ordered Ga₀.₅Al₀.₅N [P3m1, no. 156]; PBEsol; calculated direct gap E_g,dir 2.730 eV
ordered Ge₀.₅Si₀.₅P [Cm, no. 8], 2D sheet, 2-layer-thick film; HSE06@PBE; calculated direct gap E_g,dir 1.349 eV
Sn₂PtSSe₅ [Cm, no. 8], 2D sheet, 2-layer-thick film; r²SCAN; calculated direct gap E_g,dir 1.280 eV
ordered Sc₀.₅Al₀.₅N [R3m, no. 160]; HSE06; calculated direct gap E_g,dir 4.372 eV
wurtzite silicon carbide; PBEsol+D3; calculated direct gap E_g,dir 3.835 eV; vs measured: SiC (cubic, F-43m): smallest direct gap 6.0 eV (300 K)
ordered AlP₀.₅Sb₀.₅(010) slab [Cm, no. 8], 8.3 Å thick film; HSE06@PBE; calculated direct gap E_g,dir 1.870 eV
zinc silicate(010) slab [Pbam, no. 55], 4.7 Å thick film; PBE0; calculated direct gap E_g,dir 4.071 eV; vs measured: bulk Zn2SiO4 (willemite, R-3): band gap 5.4 eV
α-germanium selenide; HSE06@PBE; calculated direct gap E_g,dir 1.421 eV; vs measured: smallest direct gap 1.15 eV (single crystal, room-temperature absorption)
ordered PbS₀.₈Se₀.₂(010) slab [Immm, no. 71], 8.9 Å thick film; revTPSS; calculated direct gap E_g,dir 0.902 eV
AgO₄I(100) slab [I4̄2m, no. 121], 13.0 Å thick film; PBE+D3; calculated direct gap E_g,dir 0.360 eV
In₂GaN₃(100) slab [Cmc2₁, no. 36], 5.2 Å thick film; HSE06@PBE; calculated direct gap E_g,dir 1.101 eV
scheelite-type rubidium pertechnetate(001) slab, 6.5 Å thick film; PBE; calculated direct gap E_g,dir 3.437 eV